Crystal  Symmetry  System  experiment  Method  Calculated band gap [eV]
tetragonal Fe$_{13}$Co$_3$  P4/mmm  -1.5% biaxial strain in the (001) plane  -  PBE  0.0
cubic RbSrLaWO$_6$  F$\bar{4}$3m  -  -  HSE06@PBE  4.2
hexagonal WS$_2$  -  -  band gap = 1.35 eV (indirect, bulk)  PBEsol  1.0
trigonal ordered AlAs$_{0.5}$Sb$_{0.5}$  P3m1  +3% uniaxial strain along [1-100]  -  PBE0  1.2
orthorhombic Ta$_2$S$_5$  Cmmm  -  -  r2SCAN+rVV10  0.0
BiSb$_3$Se$_2$Te$_4$  -  sheet, -0.5% uniaxial strain along a shortest lattice vector  -  HSE06@PBE  1.0
Mg2CdZnO4  Pm  +0.8% biaxial strain in the (001) plane  -  AM05  1.3
TaNbP2  Imm2  Imm2 order with 17% unlike pairs  -  LDA  0.0
trigonal LaYO$_3$  P3m1  -  -  GW (G₀W₀@PBE)  5.9
monoclinic ordered Ga$_{1.5}$Al$_{0.5}$O$_3$  Cm  +1.6% uniaxial strain along [010]  Ga1.5Al0.5O3 (alloy, monoclinic beta, C2/m): band gap = 5.15 eV (film, XPS energy loss onset)  WC  2.3
monoclinic Ta$_3$NiSi$_4$  Pm  -4.5% biaxial strain in the (001) plane  -  RPBE  0.0
tetragonal TiTaO$_4$  P$\bar{4}$2$_1$m  -2.25% biaxial strain in the (001) plane, other dimensions held  -  LDA  0.0
hexagonal ordered W$_{0.5}$Mo$_{0.5}$S$_2$  P$\bar{6}$m2  -1% biaxial strain in the (0001) plane  unstrained W0.5Mo0.5S2 (alloy, P63/mmc): band gap = 1.4 eV (photoluminescence at ambient conditions)  GW (G₀W₀@PBE)  1.3
monoclinic Zn$_2$As$_3$I  C2/c  -  -  GLLB-SC  1.6
trigonal ordered MoSe$_{1.5}$Te$_{0.5}$  P3m1  -  MoSe1.5Te0.5 (alloy, P63/mmc): optical gap = 1.42 eV (1 layer, photoluminescence peak)  HSE06@PBE  1.0
trigonal MgZn$_2$O$_3$  P3m1  P3m1 order with 33% unlike pairs  MgZn2O3 (alloy, P63mc): band gap = 3.99 eV (film, optical transmission)  PBE0@PBE  3.8
WZ AlAs  -  -  AlAs (zincblende): band gap = 2.23 eV (indirect, X valley)  MS2  2.1
ZrSi2  Cmcm  -  band gap = 0 eV (metallic, no gap)  r2SCAN+rVV10  0.0
Sr3Hf2TiO9  P-3m1  -  -  PBEsol  2.7
Co2PdSi6  P-3m1  on the lattice of Co2NiSi6  -  PBEsol  0.0
tetragonal NiPdGe  P4/nmm  on the lattice of IrPdGe  -  LDA  0.0
Sn2CuO3  P4/nmm  -  -  HSE06  0.0
RbKLa2S4  C2/m  on the lattice of RbKHo2S4  -  HSE06  3.2
B6AlSb7  Cm  -1.2% uniaxial strain along [100]  -  LDA  0.2
ScAs  Fm-3m  on the lattice of ScP  unstrained ScAs (Fm-3m): band gap = 0 eV (metallic, no gap)  HSE06  0.0
monoclinic CoPt$_3$Si$_4$  Pm  +3% shear strain between [010] and [001]  -  PBEsol  0.0
cubic K$_3$SbS$_4$  I$\bar{4}$3m  -  -  B3LYP  3.7
monoclinic ordered Sc$_{0.5}$In$_{0.5}$N  C2/m  +3% biaxial strain in the (001) plane  -  PBE  1.0
trigonal AuCu$_5$Sn$_6$  P$\bar{3}$m1  -  -  PBEsol  0.0
orthorhombic Pb$_2$HfTiO$_6$  Pmm2  -  -  HSE06  3.5
Ba2TiSnO6  Fm-3m  +2.4% biaxial strain in the (001) plane  -  GLLB-SC  4.8
tetragonal ordered CdSe$_{0.5}$Te$_{0.5}$  P$\bar{4}$m2  -  -  PBEsol  0.4